Calculated properties

* AgInMgTe3 (space group Cm): Boltzmann equation in r2SCAN+rVV10 share of the lattice thermal conductivity that is tunnelling between modes at 300 K by the Boltzmann equation in r2SCAN 3.40 %, ratio of the best direction's lattice thermal conductivity to the worst's at 300 K by the Boltzmann equation in r2SCAN 1.21, lattice thermal conductivity in its worst direction at 300 K by the Boltzmann equation in r2SCAN 1.55 W/(m K), mean width of the phonons, as a share of their frequency, at 300 K by the Boltzmann equation in r2SCAN 3.09 %, mean lattice thermal conductivity at 300 K by the Boltzmann equation in r2SCAN 1.68 W/(m K), mean lattice thermal conductivity in r2SCAN with dispersion forces at 300 K in grains of 20 nm 0.682 W/(m K)
* BaO5PdY2 (space group P4/mbm): Boltzmann equation in r2SCAN share of the lattice thermal conductivity that is tunnelling between modes at 300 K by the Boltzmann equation in r2SCAN 16.13 %, ratio of the best direction's lattice thermal conductivity to the worst's at 300 K by the Boltzmann equation in r2SCAN 1.33, lattice thermal conductivity in its worst direction at 300 K by the Boltzmann equation in r2SCAN 2.87 W/(m K), mean width of the phonons, as a share of their frequency, at 300 K by the Boltzmann equation in r2SCAN 3.19 %, mean lattice thermal conductivity in r2SCAN at 300 K 3.18 W/(m K)
* BeHgS2 (space group I-42d): Boltzmann equation in r2SCAN share of the lattice thermal conductivity that is tunnelling between modes at 300 K by the Boltzmann equation in r2SCAN 10.00 %, ratio of the best direction's lattice thermal conductivity to the worst's at 300 K by the Boltzmann equation in r2SCAN 1.19, lattice thermal conductivity in its worst direction at 300 K by the Boltzmann equation in r2SCAN 1.80 W/(m K), mean width of the phonons, as a share of their frequency, at 300 K by the Boltzmann equation in r2SCAN 3.00 %, mean lattice thermal conductivity in r2SCAN at 300 K 2.04 W/(m K)
* α-Ga2O3: Boltzmann equation in r2SCAN share of the lattice thermal conductivity that is tunnelling between modes at 300 K by the Boltzmann equation in r2SCAN 4.00 %, ratio of the best direction's lattice thermal conductivity to the worst's at 300 K by the Boltzmann equation in r2SCAN 1.19, lattice thermal conductivity in r2SCAN at 300 K in the worst direction 14.1 W/(m K), mean width of the phonons, as a share of their frequency, at 300 K by the Boltzmann equation in r2SCAN 2.00 %, mean lattice thermal conductivity at 300 K by the Boltzmann equation in r2SCAN 15.04 W/(m K) [expt.: Ga2O3 (β, C2/m): thermal conductivity 0.2 W/(cm K)]
* CIPS (CuInP2S6) (space group Cc): Boltzmann equation in r2SCAN+rVV10 share of the lattice thermal conductivity that is tunnelling between modes at 300 K by the Boltzmann equation in r2SCAN 3.69 %, ratio of the best direction's lattice thermal conductivity to the worst's at 300 K by the Boltzmann equation in r2SCAN 6.95, lattice thermal conductivity in its worst direction at 300 K by the Boltzmann equation in r2SCAN 0.55 W/(m K), mean width of the phonons, as a share of their frequency, at 300 K by the Boltzmann equation in r2SCAN 2.16 %, mean lattice thermal conductivity at 300 K by the Boltzmann equation in r2SCAN 2.70 W/(m K)
* Na6MgBr8 (space group Fm-3m): Boltzmann equation in r2SCAN share of the lattice thermal conductivity that is tunnelling between modes at 300 K by the Boltzmann equation in r2SCAN 19.86 %, ratio of the best direction's lattice thermal conductivity to the worst's at 300 K by the Boltzmann equation in r2SCAN 1.00, lattice thermal conductivity in its worst direction at 300 K by the Boltzmann equation in r2SCAN 0.95 W/(m K), mean width of the phonons, as a share of their frequency, at 300 K by the Boltzmann equation in r2SCAN 7.49 %, mean lattice thermal conductivity at 300 K by the Boltzmann equation in r2SCAN 0.95 W/(m K), mean lattice thermal conductivity in r2SCAN at 300 K in grains of 20 nm 0.662 W/(m K)
* Ag3LiO4 (space group P-43n): Boltzmann equation in r2SCAN share of the lattice thermal conductivity that is tunnelling between modes at 300 K by the Boltzmann equation in r2SCAN 7.90 %, mean width of the phonons, as a share of their frequency, at 300 K by the Boltzmann equation in r2SCAN 2.82 %
* CaO4Sr3 (space group Cmmm): Boltzmann equation in r2SCAN share of the lattice thermal conductivity that is tunnelling between modes at 300 K by the Boltzmann equation in r2SCAN 5.00 %, ratio of the best direction's lattice thermal conductivity to the worst's at 300 K by the Boltzmann equation in r2SCAN 1.17, lattice thermal conductivity in its worst direction at 300 K by the Boltzmann equation in r2SCAN 6.28 W/(m K), mean width of the phonons, as a share of their frequency, at 300 K by the Boltzmann equation in r2SCAN 3.10 %, mean lattice thermal conductivity in r2SCAN at 300 K 6.91 W/(m K)
* Hf3O8Zr (space group I-42m): Boltzmann equation in r2SCAN share of the lattice thermal conductivity that is tunnelling between modes at 300 K by the Boltzmann equation in r2SCAN 26.00 %, ratio of the lattice thermal conductivity in r2SCAN at 300 K in the best direction to that in the worst 1.14, lattice thermal conductivity in r2SCAN at 300 K in the worst direction 2.87 W/(m K), mean width of the phonons, as a share of their frequency, in r2SCAN at 300 K 7.3 %, mean lattice thermal conductivity at 300 K by the Boltzmann equation in r2SCAN 3.13 W/(m K)
* SbSiTe3 (space group R-3): Boltzmann equation in r2SCAN+rVV10 share of the lattice thermal conductivity that is tunnelling between modes at 300 K by the Boltzmann equation in r2SCAN 5.26 %, ratio of the best direction's lattice thermal conductivity to the worst's at 300 K by the Boltzmann equation in r2SCAN 3.55, lattice thermal conductivity in its worst direction at 300 K by the Boltzmann equation in r2SCAN 0.74 W/(m K), mean width of the phonons, as a share of their frequency, at 300 K by the Boltzmann equation in r2SCAN 1.62 %, mean lattice thermal conductivity at 300 K by the Boltzmann equation in r2SCAN 2.00 W/(m K) [expt.: thermal conductivity 1 W/(m K) (polycrystal, 310 K, less the electrons' part)]
* Sr2MgWO6 (space group I4/m): Boltzmann equation in r2SCAN share of the lattice thermal conductivity that is tunnelling between modes at 300 K by the Boltzmann equation in r2SCAN 15.61 %, ratio of the best direction's lattice thermal conductivity to the worst's at 300 K by the Boltzmann equation in r2SCAN 1.22, lattice thermal conductivity in r2SCAN at 300 K in the worst direction 2.54 W/(m K), mean width of the phonons, as a share of their frequency, at 300 K by the Boltzmann equation in r2SCAN 3.62 %, mean lattice thermal conductivity at 300 K by the Boltzmann equation in r2SCAN 2.73 W/(m K)
* AsGdTe (space group Pnma): Boltzmann equation in r2SCAN share of the lattice thermal conductivity that is tunnelling between modes at 300 K by the Boltzmann equation in r2SCAN 2.41 %, mean width of the phonons, as a share of their frequency, at 300 K by the Boltzmann equation in r2SCAN 0.85 %
* BiS2 (space group C2/m): Boltzmann equation in r2SCAN+rVV10 share of the lattice thermal conductivity that is tunnelling between modes at 300 K by the Boltzmann equation in r2SCAN 12.00 %, ratio of the best direction's lattice thermal conductivity to the worst's at 300 K by the Boltzmann equation in r2SCAN 3.52, lattice thermal conductivity in r2SCAN with dispersion forces at 300 K in the worst direction 0.72 W/(m K), mean width of the phonons, as a share of their frequency, in r2SCAN with dispersion forces at 300 K 4.2 %, mean lattice thermal conductivity at 300 K by the Boltzmann equation in r2SCAN 1.63 W/(m K)
* wurtzite-derived Mg2N3Sb (space group Cmc21): Boltzmann equation in r2SCAN share of the lattice thermal conductivity that is tunnelling between modes at 300 K by the Boltzmann equation in r2SCAN 0.36 %, ratio of the best direction's lattice thermal conductivity to the worst's at 300 K by the Boltzmann equation in r2SCAN 1.25, lattice thermal conductivity in its worst direction at 300 K by the Boltzmann equation in r2SCAN 38.24 W/(m K), mean width of the phonons, as a share of their frequency, at 300 K by the Boltzmann equation in r2SCAN 0.48 %, mean lattice thermal conductivity in r2SCAN at 300 K 41.69 W/(m K)
* CuHgSe2 (space group I-42d): Boltzmann equation in r2SCAN share of the lattice thermal conductivity that is tunnelling between modes at 300 K by the Boltzmann equation in r2SCAN 6.05 %, mean width of the phonons, as a share of their frequency, at 300 K by the Boltzmann equation in r2SCAN 4.58 %
* GaLuO3 (space group P63cm): Boltzmann equation in r2SCAN share of the lattice thermal conductivity that is tunnelling between modes at 300 K by the Boltzmann equation in r2SCAN 4.06 %, ratio of the best direction's lattice thermal conductivity to the worst's at 300 K by the Boltzmann equation in r2SCAN 1.20, lattice thermal conductivity in its worst direction at 300 K by the Boltzmann equation in r2SCAN 14.18 W/(m K), mean width of the phonons, as a share of their frequency, at 300 K by the Boltzmann equation in r2SCAN 1.86 %, mean lattice thermal conductivity at 300 K by the Boltzmann equation in r2SCAN 15.13 W/(m K), mean lattice thermal conductivity in r2SCAN at 300 K in grains of 20 nm 3.67 W/(m K)